DFT results

compound; symmetry; case; lab value; functional; remark; volume [Å³ per atom]
TaWSi2; Amm2; -; -; DFT (PBEsol); -; 14.6
antiperovskite Ti3AlC; -; +2.25% [110] uniaxial strain; -; HSEsol; -; 14.2
Ca2SbN3; C2/c; -; -; DFT (r2SCAN); -; 15.9
MgPtSi; P4/nmm; -; -; OFR2; -; 16.9
Li2HfI6; P-31m; -; -; r2SCAN+rVV10; -; 33.8
Ta3Ag; Cmmm; -; -; DFT (r2SCAN); -; 17.7
CdZnSe2; P-4m2; -1% isotropic strain within the (001) plane; -; DFT (PBEsol); -; 24.9
tungsten aluminium boride MAB phase; -; -; -; CHGNet 0.3.0 (machine-learned potential); doubtful: it relaxed to a cell whose proportions differ from the given one's by over 8%; 12.9
Ti2Pt2Ni2InAl; P-4m2; under 9 GPa; -; hybrid DFT (HSE06); -; 14.0
BeZn2Te3; P3m1; -; -; DFT (r2SCAN); -; 26.6
Sr2ZrPdO6; Fm-3m; -; -; MACE-MPA-0+D3(BJ) (machine-learned potential); -; 13.3
Ta2PtPd; Cmmm; -; -; LAK; -; 16.8
TaGeSi; Fdd2; -; -; DFT (PBEsol); -; 15.1
Sn2SSeTe2; P3m1; -; -; rVV10; -; 28.5
barium metatantalate; P4/mmm; -; -; r2SCAN+rVV10; -; 14.0
CoZn5; R32; -; -; N12; -; 13.0
ZrV2C2; R-3m; -; -; AM05; -; 11.6
ZrTiTa4Mo6; C2/m; -; -; hybrid DFT (HSE06); -; 16.6
Cd4ZnSSe4; R3m; -; -; MACE-MPA-0 (machine-learned potential); -; 28.1
Cu2HgZrSe2Te2; Fmm2; +2% isotropic strain within the (100) plane; -; Hartree-Fock; -; 33.7
Cd4HgSeTe4; I-4; +2.4% [110] uniaxial strain; -; r2SCAN0+SOC; -; 33.5
BaAg2; P6/mmm; -; BaAg2 (Imma): volume 28.16 Å³/atom (diffraction); DFT-LDA; -; 27.2
W2SeSO8; Cm; -; -; PET-OMAD-S (machine-learned potential); -; 13.1
TlScF6; R-3; +2.4% [0001] uniaxial strain; -; DFT (PBEsol); -; 16.2